Formula, Space group, System, Functional, Result, measured
BN, "F4̄3m, No. 216", -, PBEsol, directionally averaged hole effective mass (harmonic mean) 0.518 mₑ, -
ordered CoGe₀.₂₅Si₀.₇₅, "R3, No. 146", "[112̄0], [0001] shear strain component = +2.25%", GFN1-xTB (tight binding), strain-induced change in total energy 1.447 meV per atom; σ_shear 1.788 GPa, -
cubic SnO₂, "Pa3̄, No. 205", -, PET-OMAD-S (machine-learned potential), bulk modulus K 203 GPa, "bulk modulus 252 GPa (powder, multi-anvil X-ray diffraction)"
hcp Cu, -, "under biaxial strain of +2% in the (0001) plane, other dimensions fixed", EAM (force field), strain-induced change in total energy 9.293 meV per atom; average in-plane stress (tensile positive) 6.092 GPa, -
HgGa2S4, I-4, on the lattice of HgGa2Se4, PBE, shear modulus (VRH average) 18.89 GPa; Young's modulus E in the Hill approximation 44.25 GPa; C11 38.38 GPa; C12 11.75 GPa; C13 14.77 GPa, -
AlIn₅P₆, "Cm, No. 8", +1.5% uniaxial deformation along [001], r2SCAN+D3(BJ), directionally averaged hole effective mass (harmonic mean) 0.214 mₑ, -
Os₂RbS₆, "Fd3̄m, No. 227", -, PBE, V/N 24.5 Å³ per atom, -
rhombohedral graphite (C), R-3m, started as C2/m, LDA, shear modulus (VRH average) 122.8 GPa; Young's modulus E in the Hill approximation 297.3 GPa; E − E(diamond structure) 13.41 meV per atom; Poisson's ratio ν_H in the Hill approximation 0.211, "C (diamond, Fd-3m): shear modulus 536 GPa (treated as isotropic solid), Young's modulus 1200 GPa (natural diamond), Poisson's ratio 0.07 (CVD)"
Cr₅S₈, "P3̄m1, No. 164", at a pressure of 2 GPa, PBE, V/N 16.7 Å³ per atom, -
CuSnO₂, -, "two-dimensional (2D) nanosheet, uniaxial strain ε_yy = +2.4%, y in-plane and ⊥ shortest lattice vector", PBE, average nearest-neighbor distance 2.030 Å; distance between the outermost atomic planes 1.518 Å; distance from oxygen to the closest atom in its first coordination shell 1.939 Å; longest O bond length in the first coordination shell 1.994 Å; resulting in-plane strain in the transverse direction -1.092 %, -
ordered ZnGe₀.₅Si₀.₅N₂, "P2₁, No. 4", -, HSE06@PBE, "calculated direct gap E_g,dir 4.183 eV", -
Y₂O₃, "P4̄m2, No. 115", -, SevenNet-l3i5 (machine-learned potential), V/N 16.1 Å³ per atom, Y2O3 (Ia-3): volume 14.91 Å³/atom (diffraction)
SnNbPb₂O₆, "P4/mmm, No. 123", -, PBE, density of states within about 0.2 eV of the Fermi energy 0.317 states/eV per atom, -
Ti₂WTaSi₄, "Pmm2, No. 25", -, PET-OMat-S (machine-learned potential), shear modulus (VRH average) 46.56 GPa; Young's modulus E in the Hill approximation 127.3 GPa, -
ordered Al₀.₅In₀.₅N, "Cm, No. 8", under biaxial strain of -0.75% in the (001) plane, PBEsol, directionally averaged hole effective mass (harmonic mean) 0.390 mₑ; strain-induced change in total energy 1.254 meV per atom; average in-plane stress (tensile positive) -2.123 GPa, -
alpha-GeSe, "Pnma, No. 62", under biaxial strain of -2% in the (100) plane, LDA, strain-induced change in total energy 6.364 meV per atom; average in-plane stress (tensile positive) -2.222 GPa, -